First-principles data

wurtzite ZnS, +2.25% uniaxial strain along [0001] by HSE06@PBE -> calculated min. direct gap 3.296 eV; vs measured: unstrained ZnS (2H, P63mc): band gap = 3.91 eV (2 K, gap at Gamma)
ordered In0.5Ga0.5S0.25Se0.75 [P3m1, #156] by HSE -> calculated min. direct gap 1.179 eV
TiO2 [C222_1, #20] by r²SCAN -> calculated min. direct gap 3.803 eV; vs measured: TiO2 (anatase, I41/amd): smallest direct gap = 3.98 eV (experiment quoted from earlier work)
ordered Al0.75In0.25N [I4/mmm, #139] by HSE03 -> calculated min. direct gap 4.384 eV
Ca2ZnF6 [Immm] by PBE0@PBE -> calculated min. direct gap 8.576 eV
LiSi2N3 [Cmc2_1, #36], +2.25% shear strain between [100] and [001] by HSE06@PBE -> calculated min. direct gap 7.105 eV
CuAlTe2 [P3m1, #156], at 6 GPa by B3LYP -> calculated min. direct gap 0.801 eV; vs measured: CuAlTe2 (chalcopyrite, I-42d) at ambient pressure: band gap = 2.06 eV (300 K)
Al3PAs2 [P3m1, #156] by GW (G0W0 from PBE) -> calculated min. direct gap 2.696 eV
BaPbZr2O6 [P4/mmm] by HSE -> calculated min. direct gap 4.760 eV
GeC5Si2 [Cm], +2% uniaxial strain along [100], other dimensions held by LDA -> calculated min. direct gap 1.713 eV
CuInGeSe4 [I-4, #82], +2% biaxial strain in the (001) plane, other dimensions held by GLLB-SC -> calculated min. direct gap 1.706 eV
ordered InP0.2As0.8 [I-4m2, #119] by HSE -> calculated min. direct gap 0.303 eV
GeSc2Se4 [I-4m2, #119] by GW (G0W0 from PBEsol) -> calculated min. direct gap 1.788 eV
SiGe7 [P-43m] by HSE (remark: doubtful: the step to a band edge, which was taken from another method's bands, may not hold here) -> calculated min. direct gap 0.985 eV
Pb2GaNbO6 [P4/mmm, #123] by HSE06@PBE -> calculated min. direct gap 2.830 eV
Mg2Zn2S2SeTe [P1], -3% biaxial strain in the (001) plane by HSE06@PBE -> calculated min. direct gap 2.611 eV
Cu2InScO4 [P-3m1, #164], +1.5% biaxial strain in the (11-20) plane by B3LYP -> calculated min. direct gap 3.068 eV
NaBBr4 [Cmcm, #63] by HSE06@PBE -> calculated min. direct gap 5.774 eV
SnGeSi4O12 [C2, #5] by HSE06@PBE -> calculated min. direct gap 5.704 eV
SnSi5C6 [R3], -2.25% uniaxial strain along [1-100] by GW (G0W0 from PBEsol) -> calculated min. direct gap 3.222 eV
ordered In0.75Al0.25P0.75As0.25 [P3m1, #156] by HSE -> calculated min. direct gap 1.283 eV
ordered Si0.25Ge0.75O2 [Immm, #71], -2% biaxial strain in the (001) plane by LDA -> calculated min. direct gap 2.969 eV
thortveitite-type Cd2As2O7 by GGA-PBEsol -> calculated min. direct gap 2.008 eV
orthorhombic ZnSiN2, +1.6% biaxial strain in the (010) plane by HSE06@PBE -> calculated min. direct gap 4.954 eV